Simulation summary

| crystal | space group | system | observed | theory | remark | formation energy per atom [eV per atom] |
|---|---|---|---|---|---|---|
| Mn-Fe-Co compound MnFe2Co | Pmmm | - | - | vdW-DF-cx | - | 0.05 |
| Ca-La-Pb compound Ca3La3Pb2 | R-3m | 1:1 superlattice | - | PET-MAD-S 1.6 (machine-learned potential) | - | -0.45 |
| HgZnSSe | P3m1 | - | - | SCAN | doubtful: it includes the strain energy of another functional's geometry | -0.48 |
| HCdOCl | P63mc | - | formation enthalpy -498 kJ/mol (powder, 298 K, observed value from the National Bureau of Standards thermochemical tables) | PBEsol | - | -1.16 |